Simulation summary

SCAN gives A15 Cr3Ga (No. 223) (remark: in its own antiferromagnetic order) a net spin moment of 0.00 Bohr magnetons per atom.
r2SCAN gives zinc-blende cuprous fluoride a net spin moment of 0.00 Bohr magnetons per atom.
BLYP predicts that Co2TiSi (Fm-3m) has a net spin moment of 0.50 Bohr magnetons per atom. When it is measured, the saturation moment per atom is 0.49 μB (L2_1 Heusler, 5 K, SQUID magnetometry).
vdW-DF2 gives KV4O10 (No. 63) a net spin moment of 0.07 Bohr magnetons per atom.
revTPSS gives AuBe5-type ZrNi5 (F-43m) a net spin moment of 0.10 Bohr magnetons per atom.
revPBE+D3 predicts that AlV4S8 (No. 216) has a net spin moment of 0.08 Bohr magnetons per atom.
PBE0 gives chromium(III) oxychloride (CrOCl) (No. 59) a net spin moment of 1.00 Bohr magnetons per atom.
rVV10 predicts that La5Si3 (No. 140) has a net spin moment of 0.00 Bohr magnetons per atom.
HSE06+D3 predicts that BaFeSi4O10 (No. 130) (remark: D3 may have made this false; in its own antiferromagnetic order) has a net spin moment of 0.00 Bohr magnetons per atom.
optB86b-vdW gives iron phosphorus trisulfide (FePS3) (No. 12) a net spin moment of 0.00 Bohr magnetons per atom.
r2SCAN+rVV10 gives Fe7C3 (No. 62) a net spin moment of 1.49 Bohr magnetons per atom.
r2SCAN-L gives marcasite iron ditelluride (No. 58) a net spin moment of 0.00 Bohr magnetons per atom.